DFT (PBE) predicts that the (110) surface of Hf2RuNi [P4/mmm] (4.5 Å film) has an electronic density of states near the Fermi level (within about 0.2 eV) of 0.666 states/eV per atom.
MACE-MPA-0 (machine-learned potential) predicts that Cu3In2AlO6 [C2/m] has a mean atomic volume of 13 Å^3/atom.
DFT (PBE) gives the point defect Ga_i⁰ in Ga2AlP2As [P3m1] (24 atoms per supercell, pure elements as reference) (remark: doubtful) an energy of formation of 3.1 eV.
DFT (r2SCAN) predicts that the (100) face of Fe2Ni [C2/m] (6.1 Å thick) has an electron work function of 4.9 eV.
HSE06@PBE predicts that the (010) face of CaMgC4 [Cm] (3.7 Å thick) has an electron affinity of 2.9 eV.
DFT (PBEsol) gives the point defect Cr_W (site 1 of 2) in MoWN2 [P3m1] (1 of 8 replaced) (remark: doubtful) an energy of substitution of -0.5 eV.
MACE-MPA-0 (machine-learned potential) gives Li4H8O4IBr2Cl [Pm] a mean atomic volume of 14 Å^3/atom.
DFT (LDA) predicts that the point defect V_W⁰ (site 2 of 3) in W3MoS4Te4 [P3m1] (36-atom supercell) (remark: doubtful) has a total magnetization of the cell of 0.002 μ_B.
EAM (force field) predicts that the (100) surface of MgAl2 [Cmcm] (4.2 Å film) has a surface energy of 0.8 J/m^2.
optB88-vdW predicts that the point defect F_O in PbSiO3 (lead metasilicate) [Pm-3m] (1 of 24 replaced) (remark: doubtful) has a total magnetization of the cell of 0.402 μ_B and a max. atomic spin moment ms of 0.029 μ_B.
r2SCAN+D4 gives InGa3Se4 [P21/m] a reciprocal of the direction-averaged inverse hole effective mass of 0.303 m_e.
WC gives the point defect V_Ge⁰ (site 1 of 2) in Ge5SiN8 [I-4] (28-atom supercell) a total magnetization of the cell of 4 μ_B and a max. atomic spin moment ms of 0.470 μ_B.
PBE+D3(BJ) gives a sheet of W2S3Se [Cm] (1 layer) a cleavage energy of 0.6 J/m^2.
PBEsol+D3(BJ) gives a two-dimensional crystal of α-mercuric iodide [P42/nmc] (3-layer stack) a calculated direct band gap of 1.294 eV. Experimentally, bulk HgI2 (tetragonal, P42/nmc) has a band gap of 2.13 eV (298 K).
DFT (LDA) predicts that the (0001) face of ilmenite-type magnesium metastannate [R-3] (18.6 Å thick) has a surface energy of 1.2 J/m^2.
DFT (PBEsol) gives GaNbO4 (gallium niobate) [I-4m2] a mean atomic volume of 12 Å^3/atom. As measured, GaNbO4 (C2) has a volume of 12.59 Å³/atom (diffraction).
DFT (r2SCAN) gives SnSi2 [Imm2] (remark: doubtful: it includes the strain energy of another functional's geometry) a heat of formation of 0.1 eV atom⁻¹.
DFT (PBE) predicts that In2GaAlSe3S3 [P1] has a heat of formation of -0.6 eV atom⁻¹.
DFT (PBEsol) predicts that the (10-10) face of anti-CdI2-type tantalum hemicarbide (10.7 Å thick) has an electron work function of 3.7 eV.
DFT (PBE) predicts that a two-dimensional crystal of SnBiSbTe4 (remark: doubtful: it includes the strain energy of another functional's geometry) has a heat of formation of -0.2 eV atom⁻¹.
PBE+D3(BJ) gives Mo2S3Te [P21/m] a mean atomic volume of 19 Å^3/atom.
DFT (PBEsol) predicts that a neutral Ta-on-Nb antisite (next to 6 N) in TaNb2CN2 [P3m1] (24-atom cell, from the pure elements) has an energy of formation of 0.0 eV.
DFT (PBEsol) predicts that the point defect N_O (next to 3 Al and 1 Mg) in MgZnAl4O8 [F-43m] (doped with 12.5% nitrogen) (remark: doubtful) has a max. atomic spin moment ms of 0.469 μ_B.
DFT (PBEsol) gives the (10-10) face of Hf3CN2 [P6322] (9.4 Å thick) an electronic density of states near the Fermi level (within about 0.2 eV) of 0.517 states/eV per atom.
MACE-MPA-0 (machine-learned potential) predicts that Pd6Si2Ge [P-6] has a mean atomic volume of 15 Å^3/atom.
DFT (PBEsol) gives SnGe3S6Se2 [P1] an electron band mass of 0.37 m_e.
PBE+D3(BJ) predicts that the (10-10) face of wurtzite lithium chloride (13.6 Å thick) has a surface energy of 0.4 J/m^2.
SevenNet-l3i5+D3(BJ) (machine-learned potential) gives the point defect Al_Zn (site 2 of 2) in MgZn3O4 [I-42m] (1 of 12 replaced) an energy of substitution of -3.0 eV.
DFT (PBE) predicts that Si2GeO6 [C2] has a crystal density of 3.043 g/cm3, an average nearest-neighbor distance ⟨dNN⟩ of 1.645 angstrom, a lattice parameter along the a axis of 8.806 angstrom, a length of lattice vector b of 4.999 angstrom, a unit cell dimension c of 5.573 angstrom and a β (conventional cell) of 90.66 °.
PET-MAD-S 1.6 (machine-learned potential) predicts that LiCuClBr [P3m1] has a mean atomic volume of 21 Å^3/atom.
DFT (PBEsol) predicts that the (100) surface of Cs3BrI2 [Cmmm] (9.4 Å film) has a calculated band gap Eg of 3.3 eV.
HSE06@PBE predicts that the (11-20) face of InGaAlN3 [P3m1] (4.9 Å thick) has a calculated direct band gap of 1.915 eV.